| formula | symmetry | method | volume [Å³/atom] | measured |
|---|---|---|---|---|
| CrVO4 | C2/m | r²SCAN+U | 10 | CrVO4 (Cmcm): volume = 11.38 Å³/atom (diffraction) |